First-principles data

## Ge1 Hf2 (I4/mcm), biaxial ε∥ = +1.6%, (110) plane
r2SCAN results
remark: doubtful
near-Fermi-level density of states (DOS, window half-width ≈ 0.2 eV): 0.368 states/eV per atom

## Al8 Ir3 Pt2 Rh3 (C2/m)
LDA+SOC results
remark: doubtful: it includes the strain energy of another functional's geometry
energy difference ΔE with respect to the Fmm2 arrangement having 57% dissimilar-atom pairs: -4.328 meV atom⁻¹

## Ag1 Co7 (P-6m2), uniaxially strained by -1.2% along [11-20]
PBEsol results
avg. transverse strain εT: 0.360 %

## C1 O1 S1 (R3m), P = 2 GPa
rVV10 results
remark: without LO-TO splitting
maximum zone-center phonon frequency (no LO-TO splitting): 1959 1/cm
experiment: C1 O1 S1 (R3m): highest zone-centre phonon = 2004 cm⁻¹ (film, 65 K, infrared transmission at normal incidence)

## Co1 H6 Rb3 (Fm-3m)
HSE06 results
remark: without LO-TO splitting
maximum zone-center phonon frequency (no LO-TO splitting): 1780 1/cm

## Au2 Ir1 Sc4 Zn1 (R-3m)
BEEF-vdW results
average volume per atom: 19 Å³/atom

## Al4 Mo1 Ni5 (P4/mmm), +1.5% biaxial (001) strain at constant perpendicular cell length
LDA results
near-Fermi-level density of states (DOS, window half-width ≈ 0.2 eV): 0.625 states/eV per atom

## TaGeW2Si2 (Amm2)
HSEsol results
near-Fermi-level density of states (DOS, window half-width ≈ 0.2 eV): 0.443 states/eV per atom

## Ge1 Pt3 (Imma)
r2SCAN+rVV10 results
remark: doubtful: the average over energy may be far from the value at the Fermi level itself, and can even change the other way
near-Fermi-level density of states (DOS, window half-width ≈ 0.4 eV): 0.308 states/eV per atom

## Mg1 Pb3 Se4 (R-3m)
r2SCANh results
theoretical bandgap: 1.0 eV

## Cd5OTe4 (I-4m2), at 1 GPa
r2SCAN results
cell length a: 4.468 Å
unit-cell parameter c: 29.62 Å
density: 6.115 g/cc
mean NN distance: 2.654 Å
shortest Te nearest-neighbour distance: 2.798 Å
longest Te bond length in the first coordination shell: 2.825 Å

## KLi2LaI6 (R3)
HSE06 results
average volume per atom: 40 Å³/atom

## Si1 Ta2 (I4/mcm), uniaxially strained by +2.4% along [110]
r2SCAN+SOC results
near-Fermi-level density of states (DOS, window half-width ≈ 0.2 eV): 0.418 states/eV per atom
total energy per atom referenced to zero strain: 9.623 meV atom⁻¹
uniaxial tensile stress (negative in compression): 7.883 GPa

## S1 Se1 V1 (Pm), magnetic moments reversed on every other (010) plane
v2-sregTM results
near-Fermi-level density of states (DOS, window half-width ≈ 0.4 eV): 0.626 states/eV per atom
maximum atom-resolved spin moment: 0.362 μ_B

## Br2 Pb2 Se1 (R-3m)
HLE17 results
average electron effective mass: 0.38 mₑ

## Mo4 Nb2 Ti1 (R3m)
HSE06 results
theoretical bandgap: 0.0 eV